CHGNet 0.3.0 (machine-learned potential) run on SrMn2O3 [Cmmm, No. 65] finished: min. optical phonon freq. at Γ (imag. as negative) = -85.65 cm-1
PBEsol run on indium(I) selenide [I4/mmm, No. 139], cell parameters taken from Ag2Se finished: mean NN distance = 2.724 Å, average distance from the In site to its 4 nearest neighbors = 2.724 Å
revPBE run on strontium disilicide [P-3m1, No. 164] finished: density of states within about 0.2 eV of the Fermi energy = 0.202 states/eV per atom, average Fermi velocity = 6.119 10⁵ m/s
PBE+D4 run on sulfur [P3_121, No. 152] finished: mean atomic volume = 22.9 Å^3/atom; vs experimental value: S (Fddd): volume = 25.76 Å³/atom (298 K, diffraction)
PBE+D3(BJ) run on CdZn2Te3 [Cm], Cm order with 44% unlike pairs (remark: doubtful: it includes the strain energy of another functional's geometry) finished: formation energy = -0.34 eV per atom
PBE run on Ca3FeAl2Si3 [P6_3/mmc, No. 194] finished: magnetic moment per atom = 0.00 μB per atom
MACE-MPA-0 (machine-learned potential) run on body-centered tetragonal indium (remark: doubtful) finished: mean atomic volume = 27.2 Å^3/atom; vs experimental value: volume = 26.02 Å³/atom (diffraction)
rev-vdW-DF2 run on Sn2Ge2SSe3 [Pm, No. 6], P = 3 GPa finished: largest Se–ligand distance in the first coordination shell = 2.805 Å, volumetric strain = -7.424 %
rev-vdW-DF2 run on NiAsSe3 [C2/m, No. 12], +1.5% [100]/[010] shear strain finished: mean NN distance = 2.440 Å, smallest first-neighbour distance of selenium = 2.405 Å, largest Se–ligand distance in the first coordination shell = 2.681 Å
PET-MAD-S 1.6 (machine-learned potential) run on gray selenium finished: incompressibility = 7 GPa; vs experimental value: bulk modulus = 9.1 GPa (hexagonal, 298 K)
PBEsol run on Ru3Ir [R-3m] finished: mean atomic volume = 13.5 Å^3/atom
rigid-ion Morse (force field) run on MgZnO2 [P-3m1, No. 164], under uniaxial strain of -2.4% in the [11-20] direction (remark: without LO-TO splitting) finished: highest Γ-point phonon frequency = 731 cm-1
r²SCAN run on Zr2TaNb2N5 [R3m, No. 160] (remark: doubtful: it includes the strain energy of another functional's geometry) finished: formation energy = -1.40 eV per atom
PBE run on TiGe [P6_3/mmc, No. 194] (remark: doubtful) finished: mean atomic volume = 21.7 Å^3/atom
PBE run on Co4GeSi3 [R3, No. 146], under biaxial strain of +0.5% in the (0001) plane finished: strain energy per atom = 0.553 meV per atom, mean in-plane stress (negative in compression) = 1.851 GPa
r²SCAN run on Y3ScO6 [P3m1, No. 156] finished: formation energy = -3.83 eV per atom